First-principles data

Formula, Symmetry, System, experiment, Theory, Remark, Result
hexagonal Mn3Nb2V, "P6_3/mmc, No. 194", spin-parallel state, -, r²SCAN, doubtful, magnetic moment 0.70 μB per atom
MgCd6S7, R3m, +1.5% biaxial strain in the (0001) plane, -, PBEsol, -, electron effective mass 0.13 electron masses
ScOs2Ge2, I4/mmm, -, -, PBEsol, -, density of states within about 0.2 eV of the Fermi level 0.676 states/eV per atom; shear modulus (Hill average) 48.55 GPa; Young's modulus (Hill average) 133.2 GPa; elastic constant C11 226.3 GPa; elastic constant C12 119.6 GPa; elastic constant C13 156.3 GPa
V2InO6, C2/m, -, -, HSE06, -, calculated band gap 0.00 eV
Pd2TeSeO6, Cm, -, -, rVV10, doubtful, hole mass (harmonic mean over directions) 2.352 m_e
SrTlO6Br, P312, -, -, MACE-MPA-0 (machine-learned potential), -, shear modulus (Hill average) 29.17 GPa; Young's modulus (Hill average) 77.31 GPa; elastic constant C11 140.7 GPa; elastic constant C12 83.78 GPa; elastic constant C13 39.02 GPa; elastic constant C33 92.42 GPa
hexagonal CoFePt, "P6_3/mmc, No. 194", 4.5 GPa, -, r²SCAN, -, magnetic moment 1.71 μB per atom
orthorhombic CdMgTe2, "Amm2, No. 38", uniaxial strain ε = +3% along [010], -, HSE06, -, volume 35.7 Å³ per atom
beta-PbO, Pbcm, -1.6% uniaxial strain along [001], "PbO (Pbcm): a = 5.876, b = 5.476, c = 4.743 Å (diffraction, on the paper's own axes); unstrained PbO (massicot, β, Pbcm): density = 9520 kg/m³", HSE06+D3, -, lattice constant a 6.068 Å; lattice constant b 5.700 Å; lattice constant c 4.627 Å; density 9.263 g/cm³; mean distance to the nearest neighbour 2.222 Å; shortest distance from Pb to its first shell of neighbours 2.222 Å
tetragonal MnSn2TiY, "I-4m2, No. 119", -, -, PBEsol+DMFT, -, largest lasting moment of a d shell in the paramagnet 2.550 μB; largest instantaneous moment of a d shell 3.038 μB
SrHOI, C2/m, -, -, r²SCAN, doubtful, hole mass (harmonic mean over directions) 1.290 m_e
PtRh3Al4, Im-3m, -, -, PBEsol+SOC, -, density of states within about 0.2 eV of the Fermi level 0.541 states/eV per atom
W2Co3Ag3, Amm2, at 7.5 GPa, -, MS1, -, density of states within about 0.2 eV of the Fermi level 0.929 states/eV per atom
monoclinic LaNa2S4Y, "P2/m, No. 10", -, -, PBEsol, -, hole mass (harmonic mean over directions) 0.667 m_e
monoclinic Hf3N8Si3, "C2, No. 5", -, -, r²SCAN, -, electron effective mass 0.69 electron masses
Cd2SiTe4, I-42m, -, -, PBEsol, -, static dielectric constant 11.5